| Compound | Symmetry | Case | experiment | Functional | Remark | Mean atomic volume [Å³ per atom] |
|---|---|---|---|---|---|---|
| Bi8Te3 | R-3m | -2% uniaxial strain along [0001] | - | rev-vdW-DF2 | - | 35.0 |
| S1 Se1 Sn1 Zn1 | P6$_{3}$mc, No. 186 | under biaxial strain of -0.5% in the (0001) plane | - | rev-vdW-DF2 | - | 26.5 |
| Mn2Fe5Pd | Imm2 | - | - | MACE-MPA-0 (machine-learned potential) | not the ground state | 11.7 |
| Fe1 Ir1 Nd2 O6 | P4/mmm, No. 123 | - | - | DFT-PBEsol | - | 11.7 |
| Co1 Fe4 In2 | R$\bar{3}$m, No. 166 | - | - | MACE-MPA-0 (machine-learned potential) | - | 14.2 |
| Ta2MoO8 | Cmm2 | - | - | PET-OMat-S (machine-learned potential) | - | 14.1 |
| Pb4 S2 Sn1 Te3 | I4mm, No. 107 | under biaxial strain of -0.8% in the (001) plane | - | PET-OMAD-S (machine-learned potential) | - | 29.6 |
| antiperovskite Sc3InN | Pm-3m | at 6 GPa | Sc3InN (Pm-3m) at ambient pressure: volume 17.60 Å³/atom (diffraction) | PET-OMAD-S (machine-learned potential) | - | 16.4 |
| CoNiSi2 | Pmc21 | +0.5% biaxial strain in the (001) plane | - | DFT (r2SCAN) | - | 11.7 |
| InAlAsSb | P4/mmm | - | - | HSE12 | - | 22.9 |
| Pt8 Ta1 V1 | Cmmm, No. 65 | - | - | PET-OMAD-S (machine-learned potential) | - | 15.0 |
| Ge2 Ir1 Ni3 Si2 | Pm, No. 6 | - | - | DFT (r2SCAN) | - | 13.3 |